Simulation summary

Hf₂Ta₃CN₄ (space group Cm) by DFT (PBE) → mean atomic volume 11 Å³/atom
C40 NbSi₂ by DFT (PBE) → mean atomic volume 15 Å³/atom; vs experiment: volume = 14.60 Å³/atom (diffraction)
ZrTiN₂ (space group R3̄m) by CHGNet 0.3.0 (machine-learned potential) → mean atomic volume 11 Å³/atom
zinc-blende CdTe (space group F4̄3m) by r2SCAN meta-GGA → mean atomic volume 35 Å³/atom; vs experiment: volume = 34.01 Å³/atom (diffraction)
LiPd₂Sb (space group Fm3̄m) by DFT (PBE) → mean atomic volume 16 Å³/atom
La₂CuSi (space group P4/mmm) by DFT (PBE) → mean atomic volume 25 Å³/atom
Eu₂Cl₃F (space group Pn3̄m) by DFT (PBEsol) → mean atomic volume 24 Å³/atom
Cs3RbSe6 (space group Cm) by DFT (PBE) → mean atomic volume 39 Å³/atom
half-Heusler YPtSb by DFT (PBEsol) → mean atomic volume 23 Å³/atom; vs experiment: volume = 23.05 Å³/atom (diffraction)
ScNb3Re2 (space group Imm2) by DFT (PBE) → mean atomic volume 18 Å³/atom
Nb2WTa2 (space group Fmm2) by r2SCAN meta-GGA → mean atomic volume 18 Å³/atom
Mg₂SeTe (space group P6̄m2) by DFT-LDA → mean atomic volume 23 Å³/atom